First-principles data

Formula, Space group, Case, Method, Theoretical energy gap [eV], expt.
Ba2RhH6, Fm-3m, -, DFT-r2SCAN, 0.00, -
Sr5Ge2Te2, Cmce, -, DFT-HSE06, 1.35, -
Zn4Ti3O10, C2/c, -, DFT-HSE06, 3.97, -
Ag3VS4, Pmn21, -, DFT-HSE06, 1.32, -
Sr3GeO5, P4/ncc, -, DFT-HSE06, 4.66, -
BiMgSbO6, P42nm, -, DFT-HSE06, 1.96, -
TiSi8N12, Pm, -, DFT-r2SCAN, 2.23, -
Mo8Tc16AlSi7, Fm-3m, no spin, DFT-r2SCAN, 0.00, -
CsMo2O4F5, C2/c, -, HSE06+D3, 4.88, -
Al2Ge3O9, P321, -, DFT-HSE06, 5.73, -
HgZn3Se2S2, C2, -, DFT-HSE06, 1.97, -
Ba2Gd3Bi3TeO13, C2/m, -, DFT-HSE06, 2.32, -
Ag2Ge13O24, Pm, -, DFT-HSE06, 0.00, -
Zn11SnTe8Se4, P1, -, DFT-HSE06, 1.89, -
GdPaZr6O16, I-4m2, -, DFT-HSE06, 5.22, -
PbThCl6, P-31c, -, DFT-HSE06, 4.80, -
PbHfS3, Pnma, -, DFT-HSE06, 1.69, -
SrBe4O5, Pmn21, -, DFT-HSE06, 4.97, -
HfV2O7, P21, -, DFT-r2SCAN, 3.29, -
Hf3Hg2B5, P-3m1, -, DFT-r2SCAN, 0.00, -
Mn4MoN5, P63/mmc, -, DFT-r2SCAN, 0.00, -
RbHfAsS, P21/c, -, DFT-HSE06, 0.85, -
Sr2ZnGaAsO3, P4/nmm, -, DFT-HSE06, 0.95, -
Pb4Zr9N6, P-3m1, -, DFT-r2SCAN, 0.00, -
Cu2NiIn, Cmcm, -, DFT-r2SCAN, 0.00, -
Na15CuSi16O16N16, P1, -, DFT-HSE06, 4.94, -
1T-HfSe2, P-3m1, -, G0W0 with spin-orbit coupling, 1.32, band gap 1.13 eV (1T octahedral layered)
stannite Cu2ZnGeSe4, -, -, DFT-HSE06, 0.88, Cu2ZnGeSe4 (tetragonal): band gap 1.63 eV
ordered SnTe0.5S0.5, P21/m, -, DFT-HSE06, 0.80, -
Sc4Ru3Sn, P4/mmm, -, DFT-PBEsol, 0.00, -
K3Cu3P2, R-3m, -, DFT-r2SCAN, 1.45, -
CdZn2Sn3N6, Pna21, -, DFT-HSE06, 1.18, -